With SevenNet-0 (machine-learned potential), we obtain for Heusler AlCo2Ti (+3.6% biaxial strain parallel to (001), zero out-of-plane strain) (remark: without LO-TO splitting) an ω_max(Γ) of 227 cm^-1.
Calculations on NbHfZrN3 (space group #156) with HSE06 (remark: without LO-TO splitting) yield an ω_max(Γ) of 555 cm^-1.
Calculations on Al3NP2 (space group Imm2) (at 15 GPa) with PBEsol (remark: without LO-TO splitting) yield an ω_max(Γ) of 750 cm^-1.
With PBEsol, we obtain for AlScN2 (space group #26) (uniaxial strain ε = +1.5% along [010]) (remark: without LO-TO splitting) an ω_max(Γ) of 743 cm^-1.
With MACE-MPA-0 (machine-learned potential), we obtain for Ni8ReCr (space group #83) (remark: without LO-TO splitting) an ω_max(Γ) of 255 cm^-1.
With HSE06, we obtain for NiRh5 (space group #123) (remark: without LO-TO splitting) an ω_max(Γ) of 275 cm^-1.
Calculations on GaPtCa2N (space group #123) with PET-OMat-S (machine-learned potential) (remark: without LO-TO splitting) yield an ω_max(Γ) of 766 cm^-1.
Calculations on HfMnCl6 (space group #148) with r2SCAN (remark: without LO-TO splitting) yield an ω_max(Γ) of 345 cm^-1.
Calculations on titanium (space group #191) with SG4 (remark: without LO-TO splitting) yield an ω_max(Γ) of 225 cm^-1.
With Tersoff (force field), we obtain for GeSi3 (space group #122) (uniaxial strain ε = -1.5% along [100]) (remark: without LO-TO splitting) an ω_max(Γ) of 529 cm^-1. In the lab, Si0.75Ge0.25 (diamond-type random alloy, Fd-3m) shows a highest zone-centre phonon of 502 cm⁻¹ (film, 300 K, Raman scattering).
With MACE-MPA-0 (machine-learned potential), we obtain for MgSc2SeSTe2 (space group P1) (remark: without LO-TO splitting) an ω_max(Γ) of 313 cm^-1.
Calculations on FeV3 (space group #223) ((001)-plane biaxial strain: -1.5%) with r2SCAN (remark: without LO-TO splitting) yield an ω_max(Γ) of 379 cm^-1.
Calculations on NbRbSe3 (space group #36) ((001)-plane biaxial strain: +1%) with PBEsol (remark: without LO-TO splitting) yield an ω_max(Γ) of 314 cm^-1.
With optPBE-vdW, we obtain for Hg2AgBSe4 (space group #82) ((001)-plane biaxial strain: -0.8%) (remark: without LO-TO splitting) an ω_max(Γ) of 504 cm^-1.
With MACE-MPA-0 (machine-learned potential), we obtain for Ba2AuAl2 (space group R-3m) (remark: without LO-TO splitting) an ω_max(Γ) of 253 cm^-1.
With PET-OMat-S (machine-learned potential), we obtain for CoLaP (space group #109) ((001)-plane biaxial strain: -0.8%) (remark: without LO-TO splitting) an ω_max(Γ) of 314 cm^-1.
Calculations on CrSn4 (space group Im-3m) with HSE06 (remark: without LO-TO splitting) yield an ω_max(Γ) of 235 cm^-1.
With BEEF-vdW, we obtain for chalcopyrite copper gallium telluride (space group #122) (remark: without LO-TO splitting) an ω_max(Γ) of 194 cm^-1.
Calculations on SnTaSe2 (space group #187) (uniaxial strain ε = -2.25% along [1-100]) with MACE-MPA-0 (machine-learned potential) (remark: without LO-TO splitting) yield an ω_max(Γ) of 255 cm^-1.
Calculations on RbCaSbCl6 (space group P312) with MACE-MPA-0+D3(BJ) (machine-learned potential) (remark: without LO-TO splitting) yield an ω_max(Γ) of 252 cm^-1.
With PBEsol, we obtain for RbCsO2Cl (space group #8) (remark: without LO-TO splitting) an ω_max(Γ) of 1184 cm^-1.
With PBEsol, we obtain for CSi5 (space group #119) (remark: without LO-TO splitting) an ω_max(Γ) of 587 cm^-1.
Calculations on AgCd3Ba2Ge4 (space group #21) with r2SCAN (remark: without LO-TO splitting) yield an ω_max(Γ) of 209 cm^-1.
With HSE06, we obtain for Mn2ScSi2 (space group #139) (remark: doubtful; without LO-TO splitting) an ω_max(Γ) of 497 cm^-1.
Calculations on ScHg2CuSe4 (space group #82) (in the CuHg2AlSe4 lattice) with SevenNet-l3i5 (machine-learned potential) (remark: without LO-TO splitting) yield an ω_max(Γ) of 244 cm^-1.
With GAM, we obtain for YAu2Si2 (space group I4/mmm) (remark: without LO-TO splitting) an ω_max(Γ) of 519 cm^-1.
With HSE06, we obtain for CuNiSb2 (space group #164) (remark: without LO-TO splitting) an ω_max(Γ) of 223 cm^-1.
Calculations on GaInZn2Ag4 (space group #65) with HSE06 (remark: without LO-TO splitting) yield an ω_max(Γ) of 163 cm^-1.
Calculations on Zn4HgTe5 (space group #160) (uniaxial strain ε = +1.5% along [1-100]) with r2SCAN (remark: without LO-TO splitting) yield an ω_max(Γ) of 194 cm^-1.
Calculations on TiWNbC3 (space group #156) (in the NbWSiC3 lattice) with r2SCAN (remark: without LO-TO splitting) yield an ω_max(Γ) of 753 cm^-1.
Calculations on Ca2MgN6C6O6 (space group R-3) with MACE-MPA-0 (machine-learned potential) (remark: without LO-TO splitting) yield an ω_max(Γ) of 1515 cm^-1.
Calculations on ScInZnSe3 (space group Cmcm) with PET-OMAD-S (machine-learned potential) (remark: without LO-TO splitting) yield an ω_max(Γ) of 258 cm^-1.